Crystal; Symmetry; Case; Method; Remark; Result; experimental value
BaZnF5; C2/c; -; DFT (PBEsol); -; bulk modulus K 49 GPa; -
face-centered cubic Pd; -; +0.75% equibiaxial strain in (111); DFT (PBEsol); -; computed bandgap energy 0.00 eV; unstrained Pd (Fm-3m): band gap = 0 eV (a metal, no gap)
WK2O2F4; C2/m; -; HSE06 hybrid DFT; -; formation enthalpy -2.58 eV atom⁻¹; -
BiLi2SbS4; P2/m; -; r2SCAN meta-GGA; -; computed bandgap energy 1.42 eV; -
Fe8B3C; P422; -; HSE06 hybrid DFT; -; computed bandgap energy 0.00 eV; -
SnPbAgNaCl6; R3; -; PET-OMat-S (machine-learned potential); -; V/N 29.2 Å³ per atom; -
PF5; P63/mmc; -; HSE06+D3; doubtful: two programs disagree under rVV10; "lattice parameter along the a axis 5.548 Å; cell parameter along the c axis 6.173 Å"; a = 5.563, c = 6.176 Å (hexagonal, frozen solid)
Mg-Y-Pd compound Mg2YPd2; I4/mmm; -; DFT (PBEsol); -; lowest ω_opt(Γ) (< 0 if imaginary) 94.07 cm-1; -
copper cadmium gallium sulfide CuCdGaS3; Cm; +1.5% equibiaxial strain in (001); HSE06 hybrid DFT; -; computed bandgap energy 1.38 eV; -
SnPb2Se2Te; P-3m1; +4.5% (10-10) biaxial strain, out-of-plane dimension fixed; r2SCAN meta-GGA; -; lowest ω_opt(Γ) (< 0 if imaginary) -77.18 cm-1; -
lutetium copper oxide LuCuO2; P63/mmc; -; DFT (PBEsol); -; "theoretical density 7.806 g cm⁻³; nearest-neighbor distance averaged over all atoms 1.915 Å; lattice parameter along the a axis 3.422 Å; cell parameter along the c axis 11.35 Å; mean Lu-site bond distance (CN = 6) 2.226 Å"; -
francium lithium mercury sulfide FrLiHgS2; I-4m2; [110]–[001] shear strain: +2.25%; r²SCAN+D3(BJ); -; static relative permittivity 12.6; -
zirconium sulfide ZrS2; R-3m; -; r²SCAN+D3(BJ); -; computed Eg^dir 1.834 eV; -
GaIn4As3Sb2; R3m; +1.5% (11-20) biaxial strain, out-of-plane dimension fixed; DFT-LDA; -; computed bandgap energy 0.00 eV; -
HfSiO4; I-4m2; -; HSE06+BSE; -; "binding energy of the lowest zero-momentum exciton 0.728 eV; 589 nm refractive index with excitonic contributions included 1.952"; -
Ca-Cu-In compound CaCu4In; F-43m; ε = +1.5% along [001], all other strain components zero; WC; -; electronic density of states near the Fermi level (within about 0.2 eV) 0.486 states/eV per atom; -
sodium lutetium fluoride Na3LuF6; R3; -; DFT (PBEsol); -; static relative permittivity 5.7; -
alpha-VSr2O4; I4/mmm; +3% equibiaxial strain in (001); DFT (PBEsol); -; V/N 13.3 Å³ per atom; unstrained VSr2O4 (I4/mmm): volume = 13.22 Å³/atom (diffraction)
osmium boride OsB; I41md; -; DFT (PBEsol); -; electron-phonon resistivity at 300 K 20.8 uOhm cm; -
HfSi; Cmcm; -; DFT (PBEsol); -; electron-phonon resistivity at 300 K 11.2 uOhm cm; -
Zn2SrBaSiGe; P3m1; -; DFT (PBEsol); -; "C33 69.51 GPa; C44 34.08 GPa; ħω_p,ab 2.673 eV; free-carrier plasma energy in the c direction 1.087 eV; ρ0λ averaged over transport directions 45.62 10⁻¹⁶ Ω m²; in-plane ρ0 × λ (⊥ c) 34.23 10⁻¹⁶ Ω m²"; -
cadmium zinc oxide CdZn4O5; R3m; -; DFT (PBEsol); without LO-TO splitting; highest-frequency Γ mode without LO–TO splitting 567 cm-1; -
Fe-Al compound Fe2Al; I4/mmm; -; DFT (PBEsol); -; "electronic density of states near the Fermi level (within about 0.4 eV) 1.008 states/eV per atom; spin polarization near the Fermi level 9.39 %; frequency of the highest optical mode at Γ in the computed cell 345.6 cm-1; maximum site-projected spin moment 1.863 μ_B"; -
tin lead silicide Sn3Pb2Si3; P3m1; -0.5% equibiaxial strain in (10-10); DFT (PBEsol); -; V/N 29.9 Å³ per atom; -